DFT results

compound	symmetry	case	theory	remark	result	measured
Sc<sub>2</sub>InAlO<sub>6</sub>	P-6m2, no. 187	-	SevenNet-l3i5+D3(BJ) (machine-learned potential)	-	V/N 11.8 Å³ per atom	-
CsNaGe<sub>2</sub>Br<sub>6</sub>	Pm, no. 6	-	DFT (r2SCAN)	-	mass density 3.650 g/cm^3; average distance from each atom to its closest neighbor 2.660 Å; a-axis length 6.221 Å; b-axis lattice constant 7.556 Å; c 8.026 Å; β angle of the conventional unit cell 109.7 deg	-
CoAl	P213	+4.5% biaxial strain in the (111) plane	DFT-PBEsol	-	V/N 12.4 Å³ per atom	-
Ta<sub>3</sub>NbO<sub>10</sub>	Pm, no. 6	+2.4% (001) biaxial strain	DFT (LDA)	doubtful	electron effective mass 0.71 m₀	-
Li2TaSbO6	R3	-	DFT (LDA)	without LO-TO splitting	maximum zone-center phonon frequency (no LO-TO splitting) 863 cm-1	-
RbKPtI<sub>6</sub>	F-43m, no. 216	-	MACE-MPA-0 (machine-learned potential)	-	bulk elastic modulus 9 GPa	-
PdNiIn<sub>3</sub>	P3m1, no. 156	-	DFT-PBEsol	-	a-axis length 4.439 Å; c 5.426 Å; mass density 9.138 g/cm^3; average distance from each atom to its closest neighbor 2.680 Å; shortest center-to-vertex distance in the In coordination polyhedron 2.644 Å; first-shell In bond distance (max.) 3.300 Å	-
cubic LaTiO3	Pm-3m	-2.4% biaxial strain in the (001) plane	r2SCAN+rVV10	-	V/N 11.8 Å³ per atom	unstrained LaTiO3 (Pm-3m): volume 12.05 Å³/atom (diffraction)
rock-salt VN	-	-	DFT-PBE	-	density of states within about 0.2 eV of the Fermi energy 0.861 states/eV per atom; mean Fermi velocity ⟨v<sub>F</sub>⟩ 4.359 10⁵ m/s	-
Mo4SSeTe6	P3m1	under biaxial strain of -1.6% in the (0001) plane	hybrid DFT (HSE06)	-	calculated band gap 0.66 eV	-
Ca2N	R-3m	-	PBE+D3	-	V/N 23.8 Å³ per atom	volume 24.02 Å³/atom (298 K, diffraction)
Sc2Ge2Te5	P-3m1	-	r2SCAN+rVV10	without LO-TO splitting	maximum zone-center phonon frequency (no LO-TO splitting) 246 cm-1	-
GaAl<sub>2</sub>B<sub>3</sub>N<sub>6</sub>	P-6m2, no. 187	-	rVV10	-	enthalpy of formation -0.30 eV atom⁻¹	-
Nb<sub>2</sub>Co<sub>2</sub>CuAg	Pmma, no. 51	-	AM05	-	magnetization M 0.15 μB/atom	-
Rb<sub>2</sub>BiPb<sub>3</sub>	R-3m, no. 166	-	revPBE	-	lowest zone-centre optic mode frequency (negative when imaginary) -54.30 cm-1	-
PtNiGeSi	Pmn2<sub>1</sub>, no. 31	-	DFT (r2SCAN)	doubtful: it includes the strain energy of another functional's geometry	enthalpy of formation -0.45 eV atom⁻¹	-